DFT results

Calculations on a Zr substitutional on Al in Rh2O3(II)-type Al2O3 (1 out of 16) with LMBJ yield a theoretical maximum gap around the Fermi energy of 5.056 eV and a theoretical gap between the highest occupied and lowest unoccupied levels of 1.954 eV. Experimentally, undoped Al2O3 (phase not stated) has a band gap of 8.8 eV. Calculations on Sc2HfIr2 in P-3m1 with DFT-PBEsol yield a ΔH_f of -0.82 eV per atom. With hybrid DFT (HSE06), we obtain for In2TeS in No. 31 (remark: doubtful: it includes the strain energy of another functional's geometry) a ΔH_f of -0.46 eV per atom. With DFT (r2SCAN), we obtain for Fe2K2Rb4O5 in No. 8 an a-axis lattice constant of 6.979 Å, a unit cell dimension b of 11.56 Å and a unit-cell parameter c of 6.897 Å. Calculations on a neutral interstitial B atom in GaLa2Sb4 in No. 115 (supercell size: 28 atoms) with optB88-vdW yield a density of states within about 0.4 eV of the Fermi energy of 0.405 states/eV per atom. With EAM (force field), we obtain for Cu8PtNi3Co2 in No. 5 a bulk modulus B of 153 GPa. Calculations on a (10-10) slab of Fe3VZr2 in No. 194 (thickness t = 4.3 Å) with DFT (r2SCAN) (remark: doubtful) yield a WF of 3.45 eV. Calculations on HgCd3S4 in No. 221 with WC (remark: doubtful: the cell and its end members may not have kept one structure) yield a CdS–HgS mixing energy (Fm-3m endmembers as reference) of 3.669 meV atom⁻¹. Calculations on a neutral Hg-on-Zn antisite (next to 4 Te) in ZnHgSeTe in No. 156 (32-atom simulation cell, with respect to the elemental phases) with r2SCAN+SOC yield a formation enthalpy of 0.77 eV. With HISS+SOC, we obtain for RbCsF4 in No. 65 a theoretical band gap of 0.00 eV. With rMS-RPBEl, we obtain for Fe substituting for Mn in Cd2MnHgTe4 in Pmm2 (1 in 4) (remark: doubtful: it includes the strain energy of another functional's geometry) a ΔE_sub of 1.12 eV. Calculations on a (001) slab of Y2C in No. 227 (thickness t = 10.2 Å) with DFT (LDA) yield a WF of 2.31 eV. Experiment gives Y2C (R-3m) a work function of 2.9 eV (polycrystal, photoelectron spectroscopy). With HISS+SOC, we obtain for a (110) slab of SnAuYCa in No. 216 (thickness t = 10.3 Å) (remark: doubtful: it includes the strain energy of another functional's geometry) a specific surface energy of 0.73 J/m2. Calculations on Ga3Ni2Co in No. 123 with hybrid DFT (HSE06) yield a density of states within about 0.2 eV of the Fermi energy of 0.263 states/eV per atom. Calculations on the (001) surface of Ag4Al3 in C2/m (13.0 Å film) with HSE12s yield a density of states within about 0.2 eV of the Fermi energy of 0.269 states/eV per atom. Calculations on P substituting for O (3-fold site) in Zn2WO4 in C2/c (1 in 16) with DFT (r2SCAN) yield a ΔE_sub of 5.40 eV. With DFT-PBEsol, we obtain for a (100) slab of Au5MgSr in No. 119 (thickness t = 10.7 Å) a specific surface energy of 1.07 J/m2. With DFT-PBEsol, we obtain for a neutral Ni-on-As antisite in NiCoAs in No. 62 (supercell size: 24 atoms) an average outward relaxation of the first-neighbor shell around the defect of 0.006 Å and a displacement d_max of the most displaced host atom of 0.113 Å. With DFT-PBEsol, we obtain for Hg substituting for Ag in YAgS2 in P2/m (1 in 8) (remark: doubtful) a total spin moment per cell of 0.171 μB and a highest spin magnetic moment among all atomic sites of 0.033 μB. Calculations on Ti4Ag3 in I4/mmm with DFT-PBEsol yield a density of states within about 0.2 eV of the Fermi energy of 0.627 states/eV per atom, a Hill-averaged shear modulus G_H of 48.34 GPa, a Young's modulus E in the Hill approximation of 128.2 GPa, a c11 of 217.9 GPa, a c12 of 43.09 GPa and a c13 of 106.6 GPa. With DFT-PBEsol, we obtain for YGe2TaO8 in No. 119 a ΔH_f of -2.49 eV per atom. Calculations on Sr4Ba2Te5S in No. 2 with GAM yield an atomic volume of 40.1 Å³/atom. With DFT (r2SCAN), we obtain for an Ir substitutional on Pt in Pt3Yb in No. 221 (1 out of 24) (remark: doubtful: it includes the strain energy of another functional's geometry) a ΔE_sub of 1.01 eV. With DFT (r2SCAN), we obtain for a Zn substitutional on Ag in CdAg2SiS2Se2 in No. 5 (1 out of 8) an a-axis lattice constant of 12.73 Å, a unit cell dimension b of 5.784 Å, a unit-cell parameter c of 5.784 Å, an average of the 4 shortest interatomic distances from the doping site of 2.430 Å and a per-atom volume change ΔV/V_0 of -0.004 %.